DFT results

cubic boron monoarsenide in F-43m, no. 216 by r²SCAN+rVV10 → shear modulus 138 GPa, Young's modulus 313 GPa; vs experiment: shear modulus 128 GPa (zinc blende, single crystal, from measured elastic constants), Young's modulus 388 GPa (cubic, single crystal)
CeZrF7 in P21, no. 4 by r²SCAN+rVV10 → shear modulus 23 GPa, Young's modulus 53 GPa
BeGeAsP in Cc, no. 9 by r2SCAN → shear modulus 64 GPa, Young's modulus 154 GPa
Ba4OCl6 in P63mc by r2SCAN → shear modulus 12 GPa, Young's modulus 33 GPa
TiAl3C3 in P63/mmc, no. 194 by r2SCAN → shear modulus 146 GPa, Young's modulus 350 GPa
CoNi5 in P4/mmm, no. 123 by r2SCAN → shear modulus 107 GPa, Young's modulus 276 GPa
BaTi(PO4)2 in C2/m by r2SCAN → shear modulus 46 GPa, Young's modulus 113 GPa
ScHf2N3 in P-3m1, no. 164 by r2SCAN → shear modulus 183 GPa, Young's modulus 443 GPa
cotunnite-type strontium dihydride by r2SCAN → shear modulus 27 GPa, Young's modulus 65 GPa
BaCdOSe in P63mc, no. 186 by r2SCAN → shear modulus 21 GPa, Young's modulus 56 GPa
C13H9N5Cl2 in P-1, no. 2 by r²SCAN+D4 → shear modulus 4 GPa, Young's modulus 11 GPa
Cu2GaS3 in Cc, no. 9 by r2SCAN → shear modulus 32 GPa, Young's modulus 85 GPa